DFT results

Bi2C40(CO3)3 (R3) / r2SCAN+rVV10 / density: 3.43 g/cm³ / energy above competing phases: 15 meV/atom / cohesive energy: 7.07 eV/atom
cesium yttrium cobalt sulfide CsYCoS3 (Cmcm) / r2SCAN+rVV10 / largest atomic moment: 2.26 μB / magnetisation: 0.00 T / lead of parallel spins over the best other order: -46 meV per magnetic atom
cesium cobalt oxide Cs3CoO4 (C2/m) / r2SCAN+U (remark: the magnetic order is undecided) / largest atomic moment: 2.83 μB / magnetisation: 0.30 T / lead of parallel spins over the best other order: 1 meV per magnetic atom
NiGaO(AsO4) (C2/c) / r2SCAN+U / largest atomic moment: 1.70 μB / magnetisation: 0.00 T / lead of parallel spins over the best other order: -0.7 meV per magnetic atom
LiFeP3O9 (P1) / r2SCAN+U (remark: the magnetic order is undecided) / magnetic moment: 0.00 μB/atom
Na2GeB3 (R-3m) / HSE06 / calculated band gap: 1.65 eV
barium calcium iridium hydride BaCaIrH5 (P4/nmm) / r2SCAN / calculated band gap: 0.54 eV
cadmium rhenium oxide Cd2ReO4 (Imm2) / r2SCAN / formation energy: -1.34 eV/atom
Pr2(O2)3 (R-3c) / r2SCAN / formation energy: -2.18 eV/atom
LiSi (I41/a) / r2SCAN+rVV10 / magnetic moment: 0.00 μB/atom
barium zirconate (BaZrO3) (P63/mmc) / r2SCAN / formation energy: -3.45 eV/atom [expt.: BaZrO3 (Pm-3m): formation enthalpy -1780 kJ/mol (298 K, Barin's thermochemical tables)]
rubidium sodium nickel oxide RbNaNiO3 (C2/c) / r2SCAN / magnetic moment: 0.00 μB/atom
Cu2FeGeS4 (I-42m) / r2SCAN / formation energy: -0.47 eV/atom
cadmium manganese oxide CdMn3O4 (P63mc) / r2SCAN+U / magnetic moment: 0.00 μB/atom
silver iron aluminum oxide Ag5Fe3Al2O10 (Pm) / r2SCAN / largest atomic moment: 3.55 μB / magnetisation: 0.00 T / lead of parallel spins over the best other order: -316 meV per magnetic atom
thallium mercury telluride Tl4HgTe3 (Ibam) / r2SCAN with spin-orbit coupling / spin splitting at the valence edge in r2SCAN: 0.000 meV / Rashba coefficient of the valence edge in r2SCAN: 0.00 eV Å / spin splitting at the conduction edge in r2SCAN: 0.000 meV / Rashba coefficient of the conduction edge in r2SCAN: 0.00 eV Å / valley splitting of the valence edge in r2SCAN: 0.000 meV
intermetallic PtAu7In2 (Pm) / r2SCAN / density: 16.78 g/cm³ / energy above competing phases: 36 meV/atom / cohesive energy: 3.59 eV/atom / states at Fermi level: 0.27 per eV per atom
CeV4B4 (Immm) / r2SCAN (remark: the magnetic order is undecided) / largest atomic moment: 0.73 μB / magnetisation: 0.00 T / size of the spin polarisation at Fermi level: 0.0 % / lead of parallel spins over the best other order: -2 meV per magnetic atom
vanadium cobalt boride V2CoB6 (R-3m) / PBE / density: 5.34 g/cm³ / energy above competing phases: 148 meV/atom / cohesive energy: 6.37 eV/atom / states at Fermi level: 0.52 per eV per atom
LaNiPdP2 (I-4m2), no spin / r2SCAN / density: 7.35 g/cm³ / cohesive energy: 4.91 eV/atom / states at Fermi level: 0.35 per eV per atom
lanthanum magnesium phosphide LaMg3P3 (P63/mmc) / HSE06 / calculated least direct gap: 1.93 eV
KTl2Au3Te3 (R-3c) / r2SCAN / volume: 30.8 Å³/atom
lutetium cobalt boride LuCo3B2 (P6/mmm), without spin polarization / r2SCAN / volume: 10.4 Å³/atom [expt.: LuCo3B2 (P6/mmm): volume 10.77 Å³/atom (diffraction)]
HT-copper(I) cyanide (R3m) / r2SCAN / static dielectric constant: 4.8